PrCo4B (P6/mmm): theory against experiment

Lattice constant c: calculated: GGA-PBE 6.821 Å | experiment: 6.888 Å (diffraction); 6.88 Å (CeCo4B type, 298 K)
Lattice constant a: calculated: GGA-PBE 5.123 Å | experiment: 5.114 Å; 5.112 Å (CeCo4B type, 298 K)
Volume: calculated: GGA-PBE 12.92 Å³/atom; r²SCAN 12.91 Å³/atom | experiment: 13.02 Å³/atom (diffraction)